In the lab, GaAs (P63mc) shows a = 3.989, c = 6.564 Å (powder). In the lab, GaAs (F-43m) shows a density of 5.32 g/cm³ (semi-insulating). WZ gallium monoarsenide was studied in PBEsol, where its a equals 4.011 Å, its c equals 6.607 Å, its crystallographic density Dx equals 5.219 g/cm3, its mean NN distance equals 2.461 Å and its minimum distance from Ga to any other atom equals 2.461 Å.
Experimentally, MnS (Fm-3m) has a density of 4 g/cm³. MnS (space group R-3m) was studied in PBEsol, where its a equals 3.573 Å, its c equals 8.652 Å, its crystallographic density Dx equals 4.530 g/cm3, its mean NN distance equals 2.517 Å, its minimum first-shell coordination distance d_min of S equals 2.517 Å and its longest S–neighbour distance in the first coordination sphere equals 2.517 Å.
MoCoSi (space group No. 189) (uniaxial [11-20] strain of -1.5%) was studied in PBE, where its a equals 6.014 Å, its c equals 3.656 Å, its crystallographic density Dx equals 8.026 g/cm3, its mean NN distance equals 2.361 Å, its minimum first-shell coordination distance d_min of Mo equals 2.487 Å and its longest Mo–neighbour distance in the first coordination sphere equals 3.141 Å.
Experiment gives unstrained CuAlSiSe4 (tetragonal) a density of 4.23 g/cm³. CuAlSiSe4 (space group No. 82) (-3% equibiaxial strain in (001)) was studied in PBE, where its a equals 5.355 Å, its c equals 11.00 Å, its crystallographic density Dx equals 4.577 g/cm3, its mean NN distance equals 2.344 Å, its minimum first-shell coordination distance d_min of Se equals 2.312 Å and its longest Se–neighbour distance in the first coordination sphere equals 2.426 Å.
Within PBE, HfVMn (space group No. 74) (uniaxial [001] strain of +1%) is found to have an a of 5.021 Å, a lattice parameter b of 5.112 Å, a c of 7.126 Å, a crystallographic density Dx of 10.33 g/cm3, a mean NN distance of 2.658 Å and a minimum first-shell coordination distance d_min of Hf of 2.936 Å.
Within PBEsol, NaNiSe2 (space group No. 15) (+2% equibiaxial strain in (001)) is found to have an a of 7.010 Å, a lattice parameter b of 10.06 Å, a c of 5.231 Å, a crystallographic density Dx of 4.707 g/cm3, a mean NN distance of 2.491 Å and a minimum first-shell coordination distance d_min of Ni of 2.281 Å.
Within PBE+D3(BJ), Ga4TeSe2S (space group P3m1) (+1.5% biaxial strain in the (0001) plane) is found to have an a of 3.877 Å, a c of 15.69 Å, a crystallographic density Dx of 4.849 g/cm3, a mean NN distance of 2.485 Å, a minimum first-shell coordination distance d_min of S of 2.437 Å and a longest S–neighbour distance in the first coordination sphere of 2.437 Å.
TiPtSe2Te2 (space group No. 156) (+1.5% equibiaxial strain in (0001)) was studied in PBE+D3(BJ), where its a equals 3.837 Å, its c equals 21.88 Å, its crystallographic density Dx equals 7.808 g/cm3, its mean NN distance equals 2.626 Å, its minimum first-shell coordination distance d_min of Ti equals 2.577 Å and its longest Ti–neighbour distance in the first coordination sphere equals 2.815 Å.